Computed values

| Formula | Symmetry | System | Functional | Result | observed |
|---|---|---|---|---|---|
| hexagonal BN | - | -0.75% equibiaxial strain in (0001) | GFN1-xTB (tight binding) | computed minimum direct band gap 3.418 eV | BN (hexagonal (layered), P63/mmc): smallest direct gap = 6.42 eV (film, 300 K, photocurrent excitation spectroscopy) |
| V3RuPd2As3 | Cm | - | DFT (PBE) | unit-cell edge length a 12.96 angstrom; cell parameter along the b axis 7.607 angstrom; c 6.381 angstrom; β (conventional cell) 119.4 degrees | - |